rhombohedral Pb3CdSe2Te2 (R-3m) by PET-OMAD-S (machine-learned potential) (remark: without LO-TO splitting) -> highest optical phonon frequency at Γ 143 1/cm
cubic lead(II) metasilicate (PbSiO3) (Pm-3m) by AFQMC -> cohesive energy E_c 5.255 eV atom⁻¹
cubic elemental rhodium (Rh) (Im-3m) by r2SCAN+SOC -> calculated electronic band gap 0.00 eV [observed: Rh (Fm-3m): band gap 0 eV (a metal, no gap)]
YIrCoSi2 (I-4m2), on the lattice of CaIrCoSi2 by r2SCAN meta-GGA -> DOS within ~0.2 eV of E_F 0.362 states/eV per atom, free-carrier plasma energy averaged over all directions 4.166 eV, Drude plasma frequency for light polarized in the basal plane 3.550 eV, c-axis unscreened plasma energy 5.184 eV, bulk resistivity × MFP, directional mean 16.83 10⁻¹⁶ Ω m², resistivity–mean free path product in the basal plane 20.98 10⁻¹⁶ Ω m²
orthorhombic Mg3Hf2TiIr3Ga3 (Imm2), biaxial ε_∥ = +2.4%, (001) plane by PET-OMAD-S (machine-learned potential) -> cell volume per atom 15.9 Å^3/atom
hexagonal NbNiB (P-62m) by MACE-MPA-0 (machine-learned potential) -> cell volume per atom 11.1 Å^3/atom [observed: NbNiB (Cmcm): volume 11.41 Å³/atom (diffraction)]
tetragonal Ta2NbSb (P42/mmc) by r2SCAN meta-GGA -> cell volume per atom 18.3 Å^3/atom
Sc2GaN3 (I4/mmm), at 9 GPa by DFT-LDA -> calculated electronic band gap 0.27 eV